compound & space group & case & method & remark & result & measured \\
\hline
orthorhombic Cu$_3$Ag & #47 & - & r2SCAN meta-GGA & - & electron-phonon resistivity at 300 K 2.3 micro-ohm cm & - \\
CaSn2Se2S & Amm2 & - & optB88-vdW & - & V/N 26.4 Å³/atom & - \\
tetragonal HfOTe & #129 & - & WC & - & calculated minimum vertical band gap 1.179 eV & - \\
Cd2AlIn3O8 & R-3m & - & HSE06 hybrid DFT & - & heat of formation -1.73 eV/atom & - \\
rhombohedral Al$_3$PdZr$_2$ & #166 & +3% strain applied along the [1$\bar{1}$00] axis & PET-OMat-S (machine-learned potential) & - & energy relative to the unstrained structure 8.219 meV atom⁻¹; uniaxial stress (tension positive) 4.948 GPa & - \\
orthorhombic Nb$_2$Hf$_2$CN$_3$ & #25 & - & rVV10 & doubtful: it includes the strain energy of another functional's geometry & heat of formation -1.26 eV/atom & - \\
tetragonal PtSr$_2$H$_4$ & #139 & (001) in-plane biaxial strain of +1% & vdW-DF3-opt1 & without LO-TO splitting & highest-frequency Γ mode without LO–TO splitting 1990 1/cm & - \\
orthorhombic Lu$_4$PbBaO$_8$ & #38 & (001) in-plane biaxial strain of +1.5% & GGA-PBEsol & - & V/N 14.7 Å³/atom & - \\
Mg4TeO7 & R3 & - & HSE06 hybrid DFT & doubtful: it includes the strain energy of another functional's geometry & mixing enthalpy with respect to Pa$\bar{3}$ MgO$_2$ and Pa$\bar{3}$ MgTe$_2$ 265.2 meV atom⁻¹ & - \\
SiGe4C & Cm & - & r2SCAN meta-GGA & - & D$_{calc}$ 5.010 g/cc; mean nearest-neighbour (NN) spacing 2.150 Å; lattice parameter a 12.37 Å; cell parameter along the b axis 3.709 Å; unit cell dimension c 5.281 Å; cell angle beta (conventional cell) 115.2 deg & - \\
orthorhombic AgCNS & #58 & (001) in-plane biaxial strain of -0.75% & r2SCAN meta-GGA & without LO-TO splitting & highest-frequency Γ mode without LO–TO splitting 2177 1/cm & unstrained AgCNS (C2/c): highest zone-centre phonon 2150 cm⁻¹ (powder, Raman) \\
orthorhombic Ga$_2$Al$_2$Ti$_2$Lu & #44 & - & OFR2 & - & V/N 17.1 Å³/atom & - \\
orthorhombic InSc$_2$N$_3$ & #47 & - & r2SCAN meta-GGA & - & bulk modulus 203 GPa & - \\
trigonal AlScYN$_3$ & #156 & +2% strain applied along the [0001] axis & PET-OMat-S (machine-learned potential) & - & mean κ$_{lat}$ (T = 300 K) 5.491 W/m-K; in-plane (⊥ c) lattice thermal conductivity at 300 K 5.450 W/m-K; lattice thermal conductivity κ$_L$ along c at 300 K 5.572 W/m-K; average κ$_L$ at 300 K (isotopically pure) 5.491 W/m-K & - \\
orthorhombic PdRb$_2$O$_2$ & #36 & - & HLE17 & - & hole effective mass (harmonic mean over directions) 2.724 m_e & - \\
rhombohedral Ga$_2$InBAs$_4$ & #160 & (0001) in-plane biaxial strain of -1.6% & GGA-PBEsol & - & wavenumber of the lowest-lying optical phonon at the Brillouin zone centre (negative if imaginary) 37.88 1/cm & - \\
monoclinic H$_2$Pb$_2$SOI$_2$ & #8 & - & rVV10 & - & average electron effective mass 0.36 m_e & - \\
Sb2N2TeSe & P-1 & - & BEEF-vdW & doubtful: it relaxed to a cell whose proportions differ from the given one's by over 8% & hole effective mass (harmonic mean over directions) 0.373 m_e & - \\
orthorhombic CuYSe$_2$ & #62 & - & PET-OMat-S (machine-learned potential) & without LO-TO splitting & highest-frequency Γ mode without LO–TO splitting 239 1/cm & - \\
trigonal Ti$_2$S & #164 & - & GFN1-xTB (tight binding) & - & V/N 16.8 Å³/atom & Ti2S (Pnnm): volume 14.72 Å³/atom (diffraction) \\
Ti6W3Ni2Pd & Immm & - & DFT-LDA & doubtful: it includes the strain energy of another functional's geometry & heat of formation -0.23 eV/atom & - \\
Mo2SSeTe2 & R3m & -1.2% biaxial strain in the (0001) plane & rev-vdW-DF2 & - & calculated bandgap energy 0.58 eV & - \\
Cs2CuPbF6 & Fm-3m & on the lattice of Cs2AgPbF6 & LDA+U & - & density of states within about 0.2 eV of the Fermi energy 0.367 states/eV per atom; spin polarization P close to the Fermi level -100 %; maximum atom-resolved spin moment 0.686 μ_B & - \\
trigonal Ni$_2$ZrAs$_2$ & #164 & - & PET-OMat-S (machine-learned potential) & - & heat of formation -0.62 eV/atom & - \\
trigonal Pb$_3$Sn$_3$Si$_2$ & #156 & - & GGA-PBEsol & - & density of states within about 0.2 eV of the Fermi energy 0.236 states/eV per atom & - \\
CaSc3 & P-6m2 & - & r2SCAN meta-GGA & - & heat of formation 0.13 eV/atom & - \\
orthorhombic SnS (tin monosulfide) & #62 & +1.2% strain applied along the [001] axis & PBEsol on HSE06 bands + SOC & - & isotropically averaged electron mobility μ$_e$ at 300 K 373.2 cm²/(V s); μ$_e$ along the stress axis at 300 K 366.8 cm²/(V s); mean electron mobility transverse to the applied stress at 300 K 376.4 cm²/(V s); 300 K hole mobility μ$_p$, avg. over crystal directions 214.5 cm²/(V s); μ$_h$ along the stress axis at 300 K 252.9 cm²/(V s); average hole mobility perpendicular to the stress at 300 K 195.2 cm²/(V s) & SnS (Pnma): hole mobility 90 cm²/(V s) (single crystal, 1e+18 carriers per cm³, 300 K, p-type); unstrained SnS (orthorhombic, Pnma): electron mobility 13 cm²/(V s) \\
orthorhombic VTi$_2$Si$_3$ & #38 & (100) in-plane biaxial strain of +1.6% & r2SCAN meta-GGA & - & calculated bandgap energy 0.00 eV & - \\
hexagonal Sn$_2$PtTi$_6$ & #189 & - & GGA-PBEsol & without LO-TO splitting & highest-frequency Γ mode without LO–TO splitting 270 1/cm & - \\
hexagonal Al$_3$Cu$_2$PdZr$_3$ & #189 & - & HSE06 hybrid DFT & - & bulk modulus 134 GPa & - \\
ZrPdCuSn & F-43m & - & r2SCAN+SOC & - & calculated bandgap energy 0.00 eV & - \\
CdI2-type vanadium diiodide & - & -3% strain applied along the [1$\bar{1}$00] axis & HSE06+D3 & without LO-TO splitting & highest-frequency Γ mode without LO–TO splitting 218 1/cm & - \\